Task: estimate the GGA-PBEsol result for rhombohedral ordered Ga0.5Al0.5P (R3m, rhombohedral) (shear strain of +2.4% between the [0001] and [1-100] directions).
Answer: directional harmonic mean hole mass ⟨1/mh*⟩⁻¹ 0.281 m0, strain-induced change in total energy 1.434 meV/atom and shear stress τ 0.927 GPa

Q: What does r2SCAN+D3(BJ) give for Hf3ZrSe8 (C2/m) (+2% biaxial strain in the (100) plane)?
A: The first-shell Hf bond distance (max.) is 2.682 angstrom and the out-of-plane strain ε⊥ for the (100) orientation is -0.930 %.

Q: What does rev-vdW-DF2 give for trigonal Si2SbAsTe5 (P3m1, trigonal) (ordered, space group P3m1, 30% unlike pairs)?
A: The density ρ is 5.905 g cm⁻³, the average nearest-neighbor distance is 2.883 angstrom, the unit-cell parameter a is 4.135 angstrom and the c lattice constant is 33.84 angstrom.

Task: estimate the GGA-PBEsol result for wurtzite HgTe (P63mc, hexagonal) (remark: doubtful).
Answer: shear modulus (VRH average) 12.64 GPa, Hill Young's modulus EH 34.50 GPa, elastic constant C11 59.56 GPa, elastic constant C12 37.63 GPa, elastic constant C13 28.56 GPa and elastic constant C33 74.52 GPa
Measurements on HgTe (F-43m) find a shear modulus of 14.7 GPa and a Young's modulus of 39.4 GPa (290 K, Hill average from single-crystal stiffnesses).

Q: What does rev-vdW-DF2 give for monoclinic WCrO6 (P21/m, monoclinic) ((001) in-plane biaxial strain of +2%)?
A: The computed direct gap Eg,dir is 1.486 eV.

Q: What does GGA-PBE give for tetragonal PbSrHf2O6 (P4mm, tetragonal)?
A: The computed direct gap Eg,dir is 3.363 eV.

Task: estimate the GGA-PBE result for trigonal ordered Cd0.5Zn0.5Se (P3m1, trigonal).
Answer: elastic constant C13 30.75 GPa, elastic constant C33 93.74 GPa, elastic constant C44 16.38 GPa, Poisson's ratio (Hill) 0.326, longitudinal sound velocity vl (polycrystalline) 3.765 km s⁻¹ and polycrystalline shear wave velocity 1.915 km s⁻¹

Task: estimate the GGA-PBE result for orthorhombic ordered Rb0.5K0.5Mn2As2 (Cmmm, orthorhombic).
Answer: atomic volume 22.9 Å3/atom

Task: estimate the PBE0 result for In4P3As (I-42m).
Answer: computed direct gap Eg,dir 1.755 eV

Q: What does GGA-PBEsol give for trigonal Ge3C (P3m1, trigonal)?
A: The atomic volume is 17.2 Å3/atom.

Q: What does DFT-LDA give for orthorhombic ordered In0.8Al0.2P0.8As0.2 (Imm2, orthorhombic)?
A: The longitudinal sound velocity vl (polycrystalline) is 5.028 km s⁻¹, the polycrystalline shear wave velocity is 2.732 km s⁻¹ and the Debye temperature from elastic wave velocities is 313.2 K.

Q: What does PBE+D3(BJ) give for TaW3Se6Te2 (Pm) (remark: doubtful)?
A: The average DOS within approximately ±0.4 eV of the Fermi level is 0.278 states/eV per atom.

Task: estimate the MACE-MPA-0 (machine-learned potential) result for Ti8Si5Ge3 (C2/m) (-1% biaxial strain in the (100) plane).
Answer: atomic volume 15.1 Å3/atom

Task: estimate the r2SCAN meta-GGA result for orthorhombic ZrRuP (Pnma, orthorhombic) (+1% strain along [001], no Poisson relaxation).
Answer: average nearest-neighbor distance 2.522 angstrom, minimum distance from P to its nearest neighbors 2.405 angstrom and first-shell P bond distance (max.) 2.770 angstrom

Task: estimate the GGA-PBE result for orthorhombic NbWMo2 (Cmm2, orthorhombic) (ε_[100] = +1.5%, uniaxial).
Answer: average DOS within approximately ±0.2 eV of the Fermi level 0.495 states/eV per atom, mean carrier speed at the Fermi energy 6.761 10⁵ m/s, strain-induced change in total energy 4.126 meV/atom and uniaxial tensile stress (negative in compression) 5.154 GPa

Q: What does PET-OMat-S+D3(BJ) (machine-learned potential) give for orthorhombic Cd4PTe2Br (Pmm2, orthorhombic) (remark: without LO-TO splitting)?
A: The highest-frequency Γ mode without LO–TO splitting is 328 cm-1.

Q: What does GGA-PBE give for Li4PbSe2I2 (P4/mmm) (+1.2% uniaxial strain along [100])?
A: The c lattice constant is 11.45 angstrom, the density ρ is 4.197 g cm⁻³, the average nearest-neighbor distance is 2.703 angstrom, the minimum distance from I to its nearest neighbors is 3.055 angstrom, the first-shell I bond distance (max.) is 3.344 angstrom and the avg. transverse strain εT is -0.371 %.

Q: What does GGA-PBEsol give for monoclinic ordered Rb0.5Na0.5Au3S2 (Cm, monoclinic) (remark: doubtful: it includes the strain energy of another functional's geometry)?
A: The enthalpy of formation is -0.19 eV/atom.

Q: What does GGA-PBEsol give for monoclinic ordered Ga1.5Al0.5O3 (Cm, monoclinic) (+2% strain along [010], no Poisson relaxation)?
A: The computed direct gap Eg,dir is 2.511 eV.
In experiments on Ga1.5Al0.5O3 (alloy, monoclinic beta, C2/m), the band gap is 5.15 eV (film, XPS energy loss onset).

Task: estimate the DFT-LDA result for monoclinic ordered CuIn0.5Ga0.5O2 (P2/m, monoclinic) (ε_[100] = -1%, uniaxial).
Answer: first-shell In bond distance (max.) 2.153 angstrom and avg. transverse strain εT 0.265 %

Task: estimate the DFT-LDA result for NaMg4LaSb4 (P2/m).
Answer: directional harmonic mean hole mass ⟨1/mh*⟩⁻¹ 0.249 m0

Q: What does GGA-PBE give for rhombohedral K4ZnBiAs (R3m, rhombohedral) (ε_biax = +1% in the (10-10) plane, all other strains zero)?
A: The strain-induced change in total energy is 0.837 meV/atom and the average in-plane normal stress (+ tensile, − compressive) is 0.313 GPa.

Q: What does PBE+D3(BJ) give for δ-GaSe (P63mc, hexagonal) ((0001) in-plane biaxial strain of -2.4%)?
A: The strain-induced change in total energy is 10.40 meV/atom and the average in-plane normal stress (+ tensile, − compressive) is -2.954 GPa.

Q: What does MACE-MPA-0 (machine-learned potential) give for Ag8O3S (P-42m) (remark: doubtful: it relaxed to a cell whose proportions differ from the given one's by over 8%)?
A: The lowest zone-centre optic mode frequency (negative when imaginary) is 21.37 cm-1.